Relaxed structures from a DFT study of K on Ga's site in GaP (F-43m)

They can include metastable forms and reference structures, such as a clean host or a free molecule. Learned potentials proposed many of the starting structures, and made any amorphous part.

A periodic cell (Ga26KP27, charge -1, atomic moments summing to 0.6 μB), relaxed in r2SCAN with forces of up to 0.12 eV/Å left:
54
Lattice="-8.178 0 8.178 0 8.178 8.178 -8.178 8.178 0" pbc="T T T"
Ga -2.752 0.159 2.741
Ga -5.459 2.808 2.696
Ga -8.207 5.396 2.832
P -4.071 4.141 4.072
P -6.811 6.832 4.071
P -9.501 9.602 4.091
Ga -5.351 0.121 5.352
Ga -2.695 2.792 5.445
Ga -8.172 8.185 5.439
Ga -5.458 5.473 5.45
P -6.796 4.069 6.802
P -9.52 6.807 6.798
P -4.075 6.834 6.8
P -12.224 9.589 6.808
P -6.8 9.557 6.799
P -9.499 12.345 6.805
Ga -13.512 5.426 8.111
Ga -10.879 8.186 8.148
Ga -8.153 5.437 8.162
Ga -2.852 5.377 8.184
Ga -5.444 8.183 8.171
Ga -13.71 10.812 8.207
Ga -8.163 10.931 8.158
K -8.281 15.332 8.194
P -15.094 9.429 9.423
P -9.524 4.09 9.524
P -12.254 6.842 9.514
P -6.793 6.808 9.534
P -9.515 9.553 9.523
P -4.109 9.609 9.504
P -12.329 12.154 9.517
P -6.822 12.35 9.495
P -10.081 14.572 10.062
Ga -13.672 8.255 10.832
Ga -16.288 10.85 10.797
Ga -10.877 5.488 10.868
Ga -8.148 8.187 10.891
Ga -10.903 10.884 10.91
Ga -13.598 13.61 10.884
P -12.256 9.5 12.249
P -6.801 9.594 12.23
P -14.974 12.194 12.181
P -12.223 15.016 12.229
P -9.521 6.837 12.253
P -9.522 12.168 12.333
Ga -8.108 5.422 13.495
Ga -13.595 10.896 13.591
Ga -10.883 13.615 13.61
Ga -10.843 8.259 13.661
Ga -8.197 10.827 13.707
P -14.559 14.736 14.562
P -12.192 12.203 14.97
P -9.459 9.465 15.078
Ga -10.82 10.868 16.292

A periodic cell (Ga63KP64, charge -1, atomic moments summing to 0.6 μB), relaxed in r2SCAN:
128
Lattice="-10.904 0 10.904 0 10.904 10.904 -10.904 10.904 0" pbc="T T T"
Ga -5.46 2.737 2.721
Ga -8.19 5.479 2.714
Ga -2.793 0.1 2.788
Ga -10.924 8.107 2.843
P -4.091 4.096 4.087
P -6.818 6.826 4.085
P -9.54 9.556 4.08
P -12.249 12.304 4.093
Ga -0.004 5.406 5.408
Ga -8.189 8.185 5.449
Ga -10.913 10.905 5.445
Ga -5.455 10.899 5.449
Ga -2.726 2.736 5.456
Ga -5.454 5.458 5.45
P -6.816 4.095 6.812
P -9.543 6.811 6.816
P -4.088 6.826 6.814
P -12.269 9.54 6.814
P -6.822 9.539 6.818
P -14.995 12.273 6.811
P -9.545 12.268 6.811
P -12.271 14.999 6.823
Ga -8.105 0.091 8.101
Ga -5.444 2.738 8.177
Ga -8.187 5.448 8.184
Ga -2.718 5.477 8.184
Ga -10.907 8.175 8.178
Ga -5.454 8.184 8.185
Ga -13.636 10.904 8.173
Ga -8.182 10.908 8.179
Ga -10.905 13.631 8.178
P -9.544 4.082 9.538
P -12.268 6.811 9.54
P -6.82 6.81 9.54
P -14.994 9.541 9.54
P -9.544 9.54 9.541
P -4.085 9.556 9.535
P -12.27 12.265 9.538
P -6.815 12.268 9.542
P -14.984 15 9.536
P -9.545 14.999 9.543
P -12.255 17.764 9.549
P -17.711 12.302 9.55
Ga -10.905 5.44 10.902
Ga -5.505 5.395 10.9
Ga -18.983 8.134 10.87
Ga -2.85 8.106 10.921
Ga -13.63 8.175 10.9
Ga -8.181 8.175 10.905
Ga -16.364 10.907 10.895
Ga -10.906 10.904 10.903
Ga -5.449 10.904 10.908
Ga -19.138 13.601 10.947
Ga -13.632 13.63 10.903
Ga -8.181 13.631 10.902
Ga -5.413 16.313 10.905
Ga -10.908 16.37 10.903
K -10.984 20.918 10.956
P -20.492 12.242 12.22
P -4.097 12.304 12.244
P -9.554 17.763 12.25
P -12.268 4.083 12.263
P -14.992 6.812 12.265
P -9.543 6.812 12.265
P -12.268 9.539 12.265
P -6.817 9.541 12.266
P -17.727 9.557 12.267
P -14.997 12.268 12.264
P -9.541 12.265 12.267
P -17.747 14.965 12.268
P -12.267 14.997 12.264
P -6.827 15.001 12.268
P -15.076 17.631 12.267
P -12.793 20.011 12.789
Ga -13.623 5.448 13.62
Ga -16.36 8.188 13.618
Ga -10.904 8.175 13.628
Ga -5.458 8.173 13.631
Ga -13.629 10.908 13.626
Ga -8.176 10.905 13.633
Ga -19.122 10.986 13.587
Ga -21.754 13.611 13.575
Ga -16.371 13.622 13.634
Ga -10.905 13.631 13.629
Ga -13.641 16.343 13.638
Ga -19.083 16.351 13.629
P -12.269 6.811 14.989
P -14.99 9.539 14.987
P -9.543 9.54 14.991
P -17.716 12.249 14.999
P -12.267 12.268 14.993
P -6.813 12.273 14.991
P -20.443 14.975 14.973
P -15 14.978 14.996
P -9.539 15.001 14.981
P -17.721 17.715 14.993
P -15.021 20.452 15.018
P -12.27 17.634 15.071
Ga -19.079 13.625 16.344
Ga -8.181 13.64 16.345
Ga -13.621 8.187 16.356
Ga -8.18 8.174 16.352
Ga -10.899 10.907 16.36
Ga -5.454 10.904 16.355
Ga -13.638 13.622 16.366
Ga -10.904 16.303 16.403
Ga -16.358 16.351 16.355
Ga -13.634 19.078 16.359
P -12.272 9.557 17.724
P -15.006 12.25 17.709
P -9.556 12.302 17.708
P -17.719 14.981 17.716
P -12.273 14.97 17.739
P -20.446 17.645 17.65
P -14.996 17.716 17.718
P -17.691 20.449 17.688
Ga -10.872 8.133 18.977
Ga -13.596 10.986 19.114
Ga -16.348 13.625 19.076
Ga -10.955 13.607 19.129
Ga -19.077 16.348 19.074
Ga -13.633 16.351 19.08
Ga -16.356 19.078 19.081
P -20.026 20.132 20.022
P -14.98 14.978 20.44
P -17.655 17.647 20.444
P -12.233 12.251 20.478
Ga -13.583 13.614 21.749

A periodic cell (Ga26KP27, charge -1, atomic moments summing to 0.6 μB), relaxed in r2SCAN with forces of up to 0.17 eV/Å left:
54
Lattice="-8.178 0 8.178 0 8.178 8.178 -8.178 8.178 0" pbc="T T T"
Ga -5.366 2.701 2.707
Ga -7.992 5.403 2.757
Ga -10.949 8.138 2.855
P -4.032 4.088 4.082
P -6.744 6.828 4.106
P -9.508 9.533 4.092
Ga -8.089 2.79 5.376
Ga -5.374 5.462 5.467
Ga -8.161 8.162 5.454
Ga -10.883 10.888 5.469
P -6.767 4.107 6.804
P -9.536 6.807 6.812
P -4.002 6.824 6.846
P -12.279 9.533 6.815
P -6.787 9.525 6.822
P -9.51 12.263 6.827
Ga -10.877 2.797 8.112
Ga -8.163 5.446 8.167
Ga -10.915 8.173 8.174
Ga -5.416 8.165 8.192
Ga -13.738 10.788 8.203
Ga -8.158 10.892 8.191
Ga -10.998 13.453 8.219
K -0.919 7.85 8.259
P -9.517 4.091 9.542
P -12.28 6.819 9.535
P -6.797 6.804 9.544
P -15.124 9.453 9.452
P -9.535 9.53 9.54
P -3.986 9.508 9.516
P -12.385 12.142 9.534
P -6.728 12.241 9.509
P -9.998 14.337 10.177
Ga -13.692 8.249 10.807
Ga -10.875 5.483 10.881
Ga -8.157 8.187 10.908
Ga -16.292 10.862 10.851
Ga -10.922 10.883 10.906
Ga -13.649 13.593 10.927
P -12.319 9.518 12.221
P -6.755 9.541 12.245
P -9.535 12.282 12.228
P -9.513 6.817 12.272
P -15.025 12.24 12.266
P -12.345 14.99 12.336
Ga -10.9 8.243 13.552
Ga -13.622 10.909 13.614
Ga -10.912 13.621 13.628
Ga -16.281 13.66 13.655
Ga -13.684 16.316 13.698
P -9.703 9.862 14.667
P -12.293 12.287 14.993
P -15.022 15.021 15.02
Ga -13.643 13.688 16.278

A periodic cell (Ga26KP27), relaxed in HSE06:
54
Lattice="-8.178 0 8.178 0 8.178 8.178 -8.178 8.178 0" pbc="T T T"
Ga -2.731 0.494 2.706
Ga -5.518 2.928 2.673
Ga -8.279 5.406 2.967
P -4.092 4.189 4.074
P -6.839 6.873 4.093
P -9.483 9.722 4.172
Ga -5.239 0.12 5.226
Ga -2.692 2.929 5.5
Ga -5.478 5.497 5.459
Ga -8.197 8.209 5.467
P -12.183 9.59 6.742
P -6.805 4.062 6.792
P -9.536 6.803 6.796
P -4.112 6.875 6.82
P -6.849 9.605 6.827
P -9.514 12.482 6.893
Ga -13.546 5.524 8.074
Ga -10.888 8.194 8.141
Ga -13.754 10.734 8.135
Ga -8.169 5.428 8.154
Ga -5.489 8.211 8.173
Ga -8.205 10.99 8.184
Ga -2.987 5.406 8.261
K -8.394 15.215 8.369
P -15.151 9.409 9.417
P -9.544 4.106 9.528
P -6.809 6.803 9.518
P -12.266 6.872 9.515
P -9.524 9.556 9.512
P -4.194 9.723 9.462
P -12.384 12.062 9.502
P -6.911 12.479 9.497
P -10.349 14.683 10.336
Ga -8.103 2.713 10.793
Ga -5.502 5.335 10.819
Ga -13.696 8.272 10.825
Ga -10.887 5.521 10.87
Ga -8.153 8.193 10.872
Ga -10.927 10.837 10.914
P -11.975 14.745 11.961
P -9.532 6.873 12.248
P -6.754 9.589 12.169
P -15.007 12.22 12.228
P -12.289 9.49 12.273
P -9.515 12.063 12.37
Ga -8.088 5.527 13.525
Ga -13.623 10.899 13.603
Ga -10.843 8.273 13.678
Ga -8.148 10.737 13.738
Ga -10.835 13.511 13.666
P -14.608 14.968 14.592
P -12.248 12.219 14.99
P -9.433 9.412 15.13
Ga -10.809 10.891 16.261

A periodic cell (Ga26KP27, charge -1, net moment 1 μB), relaxed in HSE06:
54
Lattice="-8.178 0 8.178 0 8.178 8.178 -8.178 8.178 0" pbc="T T T"
Ga -2.741 0.213 2.721
Ga -5.477 2.833 2.687
Ga -8.222 5.38 2.876
P -4.086 4.159 4.067
P -6.827 6.855 4.071
P -9.51 9.642 4.099
Ga -5.354 0.111 5.338
Ga -5.473 5.487 5.448
Ga -8.191 8.209 5.438
Ga -2.705 2.835 5.455
P -6.817 4.088 6.802
P -9.538 6.832 6.798
P -4.094 6.851 6.806
P -12.236 9.606 6.787
P -6.829 9.581 6.808
P -9.513 12.389 6.823
Ga -13.544 5.475 8.097
Ga -10.903 8.21 8.145
Ga -5.554 2.638 8.189
Ga -2.89 5.386 8.2
Ga -8.177 5.458 8.161
Ga -5.459 8.209 8.168
Ga -8.188 10.96 8.165
K -8.348 15.355 8.361
P -15.114 9.46 9.435
P -9.544 4.108 9.525
P -6.811 6.833 9.521
P -12.274 6.866 9.517
P -9.532 9.567 9.517
P -4.122 9.64 9.493
P -12.368 12.156 9.521
P -6.845 12.384 9.496
P -10.19 14.518 10.172
Ga -8.114 2.713 10.808
Ga -13.687 8.282 10.834
Ga -10.891 5.514 10.869
Ga -5.45 5.451 10.877
Ga -8.163 8.207 10.885
Ga -10.922 10.892 10.908
P -6.805 9.603 12.22
P -14.989 12.239 12.202
P -12.208 15.011 12.197
P -9.539 6.867 12.256
P -12.278 9.521 12.262
P -9.536 12.151 12.358
Ga -8.116 5.479 13.521
Ga -13.62 10.92 13.602
Ga -10.893 13.625 13.616
Ga -10.855 8.281 13.672
Ga -8.204 10.809 13.722
P -14.666 14.865 14.645
P -12.218 12.234 14.976
P -9.45 9.448 15.102
Ga -10.824 10.883 16.275

A periodic cell (Ga26KP27, charge -2), relaxed in HSE06:
54
Lattice="-8.178 0 8.178 0 8.178 8.178 -8.178 8.178 0" pbc="T T T"
Ga -2.739 0.066 2.741
Ga -5.437 2.782 2.688
P -6.804 6.85 4.043
P -4.071 4.146 4.062
P -9.502 9.604 4.055
Ga -5.434 0.037 5.434
Ga -2.692 2.788 5.427
Ga -5.446 5.499 5.438
Ga -8.168 8.208 5.418
P -6.798 4.109 6.793
P -9.529 6.844 6.787
P -4.053 6.848 6.798
P -12.246 9.598 6.78
P -6.796 9.571 6.794
P -9.489 12.337 6.778
Ga -10.896 8.223 8.142
Ga -5.504 2.684 8.184
Ga -2.796 5.381 8.164
Ga -8.155 5.482 8.154
Ga -5.423 8.206 8.166
Ga -8.163 10.948 8.158
K -8.526 15.639 8.619
P -9.523 4.127 9.519
P -6.785 6.84 9.53
P -12.264 6.865 9.509
P -15.04 9.558 9.481
P -9.521 9.571 9.522
P -4.061 9.599 9.505
P -12.326 12.191 9.496
P -6.79 12.337 9.493
P -10.262 14.294 10.254
Ga -8.097 2.756 10.843
Ga -13.653 8.291 10.836
Ga -10.877 5.518 10.868
Ga -8.144 8.219 10.895
Ga -10.903 10.923 10.903
Ga -13.569 13.655 10.891
Ga -8.181 13.542 10.993
P -14.96 12.29 12.219
P -9.517 6.863 12.257
P -12.25 9.538 12.255
P -6.787 9.595 12.25
P -9.503 12.175 12.347
P -12.272 15.08 12.283
Ga -8.08 5.508 13.578
Ga -13.598 10.939 13.597
Ga -10.892 13.649 13.583
Ga -10.837 8.285 13.657
Ga -8.193 10.839 13.704
P -14.884 14.995 14.871
P -12.221 12.282 14.971
P -9.473 9.515 15.068
Ga -10.839 10.918 16.274
Ga -13.591 13.686 16.253

A periodic cell (Ga26KP27, charge -1, net moment 1 μB), relaxed in HSE06:
54
Lattice="-8.178 0 8.178 0 8.178 8.178 -8.178 8.178 0" pbc="T T T"
Ga -2.749 0.19 2.747
Ga -5.462 2.828 2.698
Ga -8.203 5.396 2.873
P -4.082 4.16 4.082
P -6.818 6.865 4.082
P -9.505 9.635 4.104
Ga -5.363 0.138 5.365
Ga -10.891 5.459 5.442
Ga -2.697 2.83 5.461
Ga -5.465 5.499 5.461
Ga -8.184 8.215 5.453
P -6.813 4.103 6.812
P -9.537 6.838 6.808
P -4.086 6.865 6.816
P -12.231 9.621 6.807
P -6.811 9.591 6.81
P -9.507 12.382 6.833
Ga -10.818 2.71 8.112
Ga -13.525 5.467 8.119
Ga -5.544 2.663 8.206
Ga -2.87 5.402 8.202
Ga -8.173 5.468 8.173
Ga -10.893 8.221 8.157
Ga -5.454 8.216 8.181
Ga -8.176 10.958 8.175
K -8.303 15.373 8.327
P -15.097 9.477 9.449
P -9.538 4.115 9.537
P -6.805 6.838 9.536
P -12.261 6.872 9.526
P -9.533 9.584 9.535
P -4.107 9.635 9.506
P -12.352 12.18 9.53
P -6.832 12.379 9.508
P -10.138 14.547 10.14
Ga -8.113 2.717 10.821
Ga -13.675 8.287 10.846
Ga -10.886 5.515 10.883
Ga -5.438 5.463 10.892
Ga -8.156 8.219 10.893
Ga -10.918 10.914 10.922
P -6.806 9.618 12.234
P -14.982 12.243 12.207
P -12.228 15.029 12.233
P -9.528 6.873 12.259
P -12.265 9.527 12.268
P -9.526 12.177 12.36
Ga -8.12 5.471 13.523
Ga -13.606 10.93 13.605
Ga -10.846 8.285 13.677
Ga -8.207 10.833 13.728
P -14.623 14.821 14.621
P -12.206 12.238 14.986
P -9.447 9.464 15.104

A periodic cell (Ga26KP27), relaxed in DD-RSH-CAM with forces of up to 0.12 eV/Å left:
54
Lattice="-8.178 0 8.178 0 8.178 8.178 -8.178 8.178 0" pbc="T T T"
Ga -2.729 0.503 2.704
Ga -5.523 2.937 2.669
Ga -8.282 5.407 2.971
P -4.092 4.19 4.075
P -6.836 6.877 4.088
P -9.479 9.73 4.175
Ga -5.227 0.125 5.215
Ga -2.687 2.937 5.505
Ga -5.478 5.5 5.459
Ga -8.196 8.209 5.466
P -12.18 9.593 6.742
P -6.803 4.061 6.791
P -9.536 6.802 6.795
P -4.107 6.879 6.817
P -6.85 9.607 6.827
P -9.51 12.496 6.898
Ga -13.547 5.529 8.072
Ga -10.888 8.193 8.142
Ga -13.764 10.719 8.134
Ga -8.169 5.426 8.154
Ga -5.488 8.211 8.172
Ga -8.206 10.993 8.185
Ga -2.991 5.407 8.264
K -8.396 15.202 8.371
P -15.175 9.383 9.397
P -9.545 4.103 9.529
P -6.808 6.802 9.519
P -12.268 6.875 9.518
P -9.524 9.557 9.512
P -4.198 9.731 9.457
P -12.391 12.053 9.498
P -6.916 12.492 9.493
P -10.348 14.685 10.335
Ga -8.098 2.704 10.784
Ga -5.5 5.334 10.821
Ga -13.703 8.278 10.818
Ga -10.887 5.521 10.87
Ga -8.153 8.192 10.873
Ga -10.928 10.837 10.916
P -11.973 14.754 11.958
P -6.753 9.592 12.166
P -15.012 12.217 12.228
P -9.535 6.876 12.251
P -12.289 9.484 12.273
P -9.511 12.054 12.377
Ga -8.086 5.532 13.525
Ga -13.621 10.897 13.602
Ga -10.835 8.279 13.685
Ga -8.146 10.722 13.749
Ga -10.838 13.51 13.665
P -14.611 14.985 14.595
P -12.248 12.215 14.995
P -9.413 9.386 15.154
Ga -10.8 10.882 16.257

A periodic cell (Ga26KP27, charge -1, net moment 1 μB), relaxed in DD-RSH-CAM with forces of up to 0.14 eV/Å left:
54
Lattice="-8.178 0 8.178 0 8.178 8.178 -8.178 8.178 0" pbc="T T T"
Ga -2.736 0.22 2.716
Ga -5.479 2.838 2.683
Ga -8.221 5.378 2.88
P -4.087 4.161 4.067
P -6.825 6.859 4.066
P -9.506 9.648 4.1
Ga -5.353 0.122 5.338
Ga -5.473 5.49 5.447
Ga -8.191 8.208 5.437
Ga -2.702 2.841 5.457
P -6.816 4.087 6.801
P -9.539 6.831 6.797
P -4.091 6.855 6.802
P -12.233 9.613 6.79
P -6.828 9.582 6.807
P -9.51 12.397 6.825
Ga -13.542 5.478 8.096
Ga -10.902 8.209 8.145
Ga -5.565 2.627 8.191
Ga -2.894 5.385 8.2
Ga -8.177 5.456 8.161
Ga -5.459 8.208 8.168
Ga -8.188 10.961 8.165
K -8.351 15.34 8.364
P -15.137 9.436 9.416
P -9.545 4.107 9.526
P -6.81 6.831 9.522
P -12.277 6.87 9.52
P -9.533 9.569 9.518
P -4.124 9.646 9.489
P -12.373 12.15 9.518
P -6.847 12.392 9.492
P -10.194 14.513 10.177
Ga -8.11 2.706 10.8
Ga -13.693 8.288 10.828
Ga -10.891 5.515 10.869
Ga -5.445 5.452 10.879
Ga -8.163 8.207 10.884
Ga -10.923 10.894 10.909
P -6.808 9.61 12.217
P -14.99 12.238 12.199
P -12.207 15.022 12.197
P -9.543 6.872 12.257
P -12.277 9.517 12.261
P -9.533 12.144 12.365
Ga -8.117 5.482 13.519
Ga -13.618 10.92 13.601
Ga -10.895 13.625 13.612
Ga -10.848 8.287 13.678
Ga -8.205 10.798 13.735
P -14.67 14.874 14.648
P -12.215 12.232 14.978
P -9.431 9.424 15.125
Ga -10.815 10.875 16.272

A periodic cell (Ga26KP27, charge -2), relaxed in DD-RSH-CAM with forces of up to 0.14 eV/Å left:
54
Lattice="-8.178 0 8.178 0 8.178 8.178 -8.178 8.178 0" pbc="T T T"
Ga -2.734 0.07 2.736
Ga -5.439 2.786 2.684
P -6.802 6.854 4.037
P -4.071 4.147 4.062
P -9.498 9.608 4.054
Ga -5.439 0.044 5.438
Ga -2.688 2.791 5.427
Ga -5.446 5.503 5.436
Ga -8.168 8.208 5.416
P -6.797 4.111 6.791
P -9.529 6.843 6.786
P -4.049 6.852 6.795
P -12.243 9.603 6.781
P -6.795 9.572 6.793
P -9.484 12.343 6.777
Ga -10.896 8.222 8.143
Ga -5.514 2.675 8.183
Ga -2.798 5.38 8.163
Ga -8.155 5.481 8.155
Ga -5.421 8.206 8.166
Ga -8.162 10.949 8.157
K -8.533 15.621 8.628
P -9.524 4.126 9.519
P -6.784 6.839 9.531
P -12.267 6.867 9.51
P -15.063 9.538 9.459
P -9.521 9.571 9.522
P -4.06 9.603 9.501
P -12.331 12.185 9.493
P -6.789 12.344 9.488
P -10.269 14.286 10.262
Ga -8.093 2.752 10.835
Ga -13.659 8.299 10.828
Ga -10.878 5.52 10.869
Ga -8.144 8.218 10.895
Ga -10.904 10.923 10.903
Ga -13.564 13.656 10.893
Ga -8.181 13.538 10.996
P -6.788 9.6 12.248
P -14.962 12.29 12.216
P -9.519 6.865 12.26
P -12.25 9.534 12.256
P -12.272 15.09 12.283
P -9.5 12.168 12.354
Ga -8.077 5.514 13.578
Ga -13.596 10.94 13.595
Ga -10.893 13.65 13.579
Ga -10.828 8.292 13.664
Ga -8.192 10.829 13.715
P -14.898 15.013 14.884
P -12.217 12.282 14.973
P -9.45 9.492 15.093
Ga -13.591 13.692 16.248
Ga -10.83 10.911 16.27

A periodic cell (Ga26KP27, charge -1, net moment 1 μB), relaxed in DD-RSH-CAM with forces of up to 0.12 eV/Å left:
54
Lattice="-8.178 0 8.178 0 8.178 8.178 -8.178 8.178 0" pbc="T T T"
Ga -2.744 0.198 2.742
Ga -5.464 2.833 2.695
Ga -8.202 5.394 2.877
P -4.082 4.162 4.082
P -6.815 6.87 4.079
P -9.501 9.641 4.106
Ga -5.363 0.149 5.366
Ga -10.894 5.461 5.438
Ga -2.694 2.836 5.463
Ga -5.465 5.501 5.461
Ga -8.184 8.214 5.452
P -6.812 4.102 6.81
P -9.537 6.836 6.807
P -4.083 6.869 6.812
P -12.229 9.628 6.812
P -6.811 9.591 6.809
P -9.503 12.389 6.834
Ga -10.809 2.702 8.109
Ga -13.522 5.469 8.119
Ga -5.555 2.653 8.208
Ga -2.874 5.401 8.201
Ga -8.173 5.466 8.173
Ga -10.893 8.22 8.157
Ga -5.454 8.214 8.181
Ga -8.175 10.959 8.174
K -8.305 15.356 8.329
P -15.119 9.453 9.429
P -9.539 4.114 9.538
P -6.804 6.836 9.537
P -12.263 6.877 9.53
P -9.533 9.585 9.536
P -4.109 9.641 9.502
P -12.358 12.175 9.527
P -6.833 12.386 9.505
P -10.142 14.543 10.145
Ga -8.11 2.709 10.812
Ga -13.681 8.294 10.84
Ga -10.886 5.516 10.883
Ga -5.433 5.464 10.894
Ga -8.156 8.219 10.892
Ga -10.919 10.915 10.922
P -6.81 9.625 12.231
P -14.983 12.241 12.203
P -12.228 15.041 12.233
P -9.532 6.877 12.261
P -12.264 9.524 12.267
P -9.524 12.171 12.366
Ga -8.12 5.473 13.52
Ga -13.604 10.931 13.604
Ga -10.84 8.293 13.683
Ga -8.209 10.823 13.74
P -14.625 14.826 14.623
P -12.202 12.236 14.987
P -9.428 9.44 15.126

A periodic cell (Ga26KP27, charge -1, atomic moments summing to 0.6 μB), relaxed in r2SCAN with forces of up to 0.12 eV/Å left:
54
Lattice="-8.178 0 8.178 0 8.178 8.178 -8.178 8.178 0" pbc="T T T"
Ga -2.747 0.19 2.748
Ga -5.462 2.831 2.711
Ga -8.206 5.398 2.868
P -4.079 4.173 4.078
P -6.823 6.856 4.086
P -9.517 9.643 4.107
Ga -5.359 0.131 5.363
Ga -8.189 8.218 5.444
Ga -8.204 2.667 5.541
Ga -2.71 2.835 5.462
Ga -10.896 5.462 5.451
Ga -5.468 5.495 5.462
P -6.811 4.099 6.817
P -9.53 6.841 6.808
P -4.09 6.855 6.819
P -12.239 9.617 6.807
P -6.819 9.58 6.816
P -9.511 12.383 6.821
Ga -10.823 2.706 8.118
Ga -13.524 5.469 8.118
Ga -2.864 5.404 8.204
Ga -8.173 5.465 8.173
Ga -10.894 8.221 8.152
Ga -5.449 8.216 8.184
Ga -13.712 10.849 8.21
Ga -8.171 10.971 8.168
K -8.294 15.35 8.32
P -9.533 4.109 9.536
P -6.807 6.84 9.532
P -12.261 6.873 9.525
P -15.088 9.483 9.451
P -9.521 9.582 9.522
P -4.11 9.637 9.518
P -12.349 12.188 9.536
P -6.822 12.378 9.514
P -10.137 14.552 10.139
Ga -8.114 2.712 10.826
Ga -10.88 5.518 10.876
Ga -5.447 5.465 10.896
Ga -8.153 8.22 10.893
Ga -13.678 8.281 10.852
Ga -10.914 10.908 10.915
P -6.804 9.612 12.241
P -14.985 12.238 12.21
P -12.225 15.03 12.23
P -9.527 6.873 12.259
P -12.268 9.533 12.27
P -9.534 12.184 12.357
Ga -8.118 5.476 13.522
Ga -13.614 10.926 13.613
Ga -10.854 8.28 13.678
P -14.613 14.815 14.614
P -12.208 12.232 14.989
P -9.448 9.475 15.092
